First-principles data

Ge₄Si₃ (No. 12), under 4 GPa pressure
functional: Tersoff (force field)
V/N: 20.6 Å^3/atom

Fe-Co-Ni compound Fe₃CoNi₁₂ (No. 123)
functional: SevenNet-0 (machine-learned potential)
V/N: 11.0 Å^3/atom

tetragonal Heusler MnRh₂Sb
functional: OFR2
V/N: 15.0 Å^3/atom

La-Ag-Al compound LaAg₃Al₂ (No. 191)
functional: r2SCAN
V/N: 20.2 Å^3/atom
experiment: volume 20.21 Å³/atom (diffraction)

BiCa₄ClSe₂ (No. 139)
functional: HSE06
V/N: 28.3 Å^3/atom

Ba2UZnO6 (Fm-3m), +4.5% biaxial strain in the (001) plane
functional: r2SCAN
V/N: 15.5 Å^3/atom

ZnSe (Fm-3m)
functional: PBEsol
V/N: 18.3 Å^3/atom
experiment: ZnSe (F-43m): volume 22.55 Å³/atom (diffraction)

Ta-Co compound Ta₇Co (No. 200), under biaxial strain of +0.75% in the (001) plane
functional: PET-OMAD-S (machine-learned potential)
V/N: 17.1 Å^3/atom

Sr-Pd-Ag compound Sr₂Pd₂Ag (No. 71)
functional: PBEsol
V/N: 23.6 Å^3/atom

ZrNiPdSi₂ (zirconium nickel palladium silicide) (No. 119)
functional: TM
V/N: 14.5 Å^3/atom

monoclinic MgO₄W
functional: PBEsol
V/N: 11.0 Å^3/atom
experiment: volume 10.98 Å³/atom (diffraction)

W₅MoN₆ (tungsten molybdenum nitride) (No. 156), under biaxial strain of +2% in the (0001) plane
functional: r2SCAN
V/N: 12.0 Å^3/atom